Compound	Space group	Case	expt.	Method	Result
InGaBi2	Pmm2	-	-	HSE06	density of states within about 0.2 eV of the Fermi level 0.354 states/eV per atom
LuScN2	Cmmm	-	-	PBEsol	volume 12.1 Å³ per atom
B2 rubidium iodide	-	-	RbI (Fm-3m): volume 49.21 Å³/atom (diffraction)	r2SCAN	volume 43.6 Å³ per atom
Hg5S2SeTe2	R3m	-	-	HSE06	volume 30.3 Å³ per atom
In3AlNSb3	Amm2	+4.5% shear, axes [010] and [001]	-	LDA	density of states within about 0.2 eV of the Fermi level 0.261 states/eV per atom; energy relative to the unstrained cell 4.070 meV/atom; shear stress 1.096 GPa
BaCa3Se4	Cmmm	-	-	r2SCAN	hole mass (harmonic mean over directions) 0.491 m_e
Au3CuAg2	C2/m	+1.5% uniaxial strain parallel to [010]	-	PBEsol	lowest optical phonon at the zone centre (negative if imaginary) 65.25 cm⁻¹
Ir3Ni3Ge2Si	P-62m	-	-	MACE-MPA-0 (machine-learned potential)	elastic constant C44 76.91 GPa; Poisson's ratio (Hill average) 0.382; longitudinal speed of sound in a polycrystal 4.818 km/s; transverse speed of sound in a polycrystal 2.108 km/s; elastic Debye temperature 301.6 K
Pt2CoAl	P4/mmm	-	-	PBEsol	lowest optical phonon at the zone centre (negative if imaginary) 79.71 cm⁻¹
TaWCSe2	P3m1	-	-	HSE06+D3(BJ)	volume 15.6 Å³ per atom
In2Al2AsSb3	P3m1	-	-	r2SCAN	lowest optical phonon at the zone centre (negative if imaginary) 33.04 cm⁻¹; mean lattice thermal conductivity at 300 K 14.91 W/(m K); lattice thermal conductivity across the c axis at 300 K 17.12 W/(m K); lattice thermal conductivity along the c axis at 300 K 10.51 W/(m K); mean lattice thermal conductivity at 300 K with a single isotope of each element 15.05 W/(m K)
HgSbP	Cm	-1.6% uniaxial strain along [010]	-	HSE06+D3(BJ)	computed band gap 0.00 eV